Task: estimate the r²SCAN+D3(BJ) result for Te in No. 12 (remark: doubtful: it relaxed to a cell whose proportions differ from the given one's by over 8%).
Answer: atomic volume 31.9 Å³ per atom
As measured, Te (P3221) has a volume of 33.77 Å³/atom (diffraction).